Calculated properties

SCAN run on titanium dioxide-II finished: volume = 10.2 Å³/atom; vs measured: TiO2 (P42/mnm): volume = 10.38 Å³/atom (diffraction)
DFT-PBE run on wurtzite CdSe (space group P63mc), +2.4% biaxial strain in the (0001) plane finished: computed band gap = 0.43 eV; vs measured: unstrained CdSe (hexagonal, P63mc): band gap = 1.8 eV
DFT (r2SCAN) run on rhombohedral BiFeO3 (space group R3c), at 3 GPa finished: largest spin moment on one atom = 3.961 μB; vs measured: BiFeO3 (rhombohedrally distorted perovskite, R3c) at ambient pressure: ordered moment = 4.11 μB (single crystal, for Fe)
PET-OMAD-S (machine-learned potential) run on Sr2ZnS3 (space group Pnma), +2.4% biaxial strain in the (001) plane, other dimensions held finished: energy relative to the unstrained cell = 9.313 meV/atom, mean in-plane stress, positive in tension = 2.543 GPa
HSE06@PBE run on Sr₂SBr₂ (space group Ibam) finished: computed band gap = 3.99 eV
DFT-PBE run on rutile hafnium oxide, starting from the rutile prototype finished: energy relative to the Pa-3 structure = -104.6 meV/atom
rVV10 run on GeSb₂S₄ (space group I4̄m2) finished: energy relative to the R3m structure = 59.41 meV/atom
DFT-PBEsol run on monoclinic gallium oxide finished: lowest optical phonon at the zone centre (negative if imaginary) = 105.7 cm⁻¹, mean electronic relative permittivity = 4.122, long-wavelength refractive index (mean over directions) = 2.030; vs measured: electronic permittivity = 3.57 (β), refractive index = 1.84 (single crystal, at 980 nm, lower of two values)
optB88-vdW run on ScY₃O₆ (space group R3) finished: computed smallest direct gap = 4.732 eV
BKS (force field) run on stishovite (SiO2) (space group P42/mnm), +1.5% uniaxial strain along [110] finished: volume = 7.7 Å³/atom; vs measured: unstrained SiO2 (P42/mnm): volume = 7.75 Å³/atom (diffraction)
PBE+D3(BJ) run on ordered W₀.₅Mo₀.₅SSe (space group P3m1), (0001) in-plane biaxial strain of -3.6%, no out-of-plane cell relaxation (remark: doubtful: the gap is so narrow that the bands may be inverted) finished: mean electron mass = 0.56 m_e
DFT-PBEsol run on cubic ceria finished: static permittivity = 28.2; vs measured: static permittivity = 21.2
DFT (r2SCAN) run on Sn2ZrGeS4Se4 (space group C2) finished: energy of formation = -0.61 eV/atom
DFT (r2SCAN) run on kagome LuMn6Sn6 (space group P6/mmm) finished: density of states within about 0.4 eV of the Fermi level = 0.676 states/eV per atom, spin polarisation near the Fermi level = -34.85 %, largest spin moment on one atom = 3.204 μB; vs measured: ordered moment = 2.15 μB (for Mn, 2 K, neutron diffraction)
DFT-PBE run on ordered SrHf₀.₅Zr₀.₅O₃ (space group P4/mmm) finished: energy of formation = -3.28 eV/atom
DFT-PBE run on gallium(II) sulfide (GaS), nanosheet finished: computed band gap = 2.39 eV
DFT (r2SCAN) run on Ga6P2AsSb3 (space group Pm), -2.4% biaxial strain in the (001) plane (remark: doubtful: the gap is so narrow that the bands may be crossed or inverted) finished: computed smallest direct gap = 0.016 eV
SevenNet-0 (machine-learned potential) run on Mn3PtN (space group R-3m), at 8 GPa finished: volume = 10.3 Å³/atom; vs measured: Mn3PtN (Pm-3m) at ambient pressure: volume = 12.53 Å³/atom (diffraction)
DFT-PBE run on cubic double perovskite strontium nickel tungstate, at 2 GPa finished: largest spin moment on one atom = 1.595 μB; vs measured: Sr2NiWO6 (I4/m): ordered moment = 1.9 μB (for Ni, give or take 0.2, at 1.5 K, by neutron diffraction, on a powder)
DFT (r2SCAN) run on Co₇Mo₃Nb₂W (space group R3m) (remark: doubtful) finished: energy of formation = 0.01 eV/atom
PET-MAD-S 1.6+D3(BJ) (machine-learned potential) run on ordered Cd₀.₅Zn₀.₅S (space group R3m) finished: energy of formation = -0.92 eV/atom
PET-MAD-S 1.6+D3(BJ) (machine-learned potential) run on zirconium tetrachloride (ZrCl₄) (space group P2/c), biaxial ε∥ = +2.4%, (010) plane finished: energy relative to the unstrained cell = 2.679 meV/atom, mean in-plane stress, positive in tension = 0.603 GPa
DFT (LDA) run on SnPbSTe (space group R3m), biaxial ε∥ = -0.5%, (0001) plane finished: energy relative to the unstrained cell = 0.382 meV/atom, mean in-plane stress, positive in tension = -0.445 GPa
PBE+D3(BJ) run on GaB₅N₄P₂ (space group Amm2), at 0.5 GPa finished: longest distance from N to its first shell of neighbours = 1.590 Å, change in volume = -1.678 %
WC run on SnInAu₂Co (space group P3m1) finished: density of states within about 0.2 eV of the Fermi level = 0.973 states/eV per atom, spin polarisation near the Fermi level = -59.28 %, largest spin moment on one atom = 1.632 μB
PET-OMAD-S (machine-learned potential) run on ordered Hg₀.₈Zn₀.₂Te (space group I4̄m2) finished: energy of formation = -0.18 eV/atom
DFT (r2SCAN) run on CoMoSi (space group F4̄3m) (remark: without LO-TO splitting) finished: top optical phonon = 323 cm-1
HSE06@PBE run on ordered Sn₀.₅Ge₀.₅O (space group P4/nmm), (001) in-plane biaxial strain of +4.5%, no out-of-plane cell relaxation finished: computed smallest direct gap = 2.496 eV
DFT (LDA) run on ordered MgSn₀.₅Si₀.₅N₂ (space group I4̄), biaxial ε∥ = +3%, (100) plane finished: mean electron mass = 0.26 m_e
PET-OMAD-S (machine-learned potential) run on L12 Pd3Au (space group Pm-3m) finished: bulk modulus = 173 GPa
MACE-MPA-0 (machine-learned potential) run on Ni₇PdSi₈ (space group Pm), biaxial ε∥ = +1%, (010) plane finished: volume = 12.5 Å³/atom
AM05 run on AlIn₂YO₆ (space group R3) finished: mean electron mass = 0.31 m_e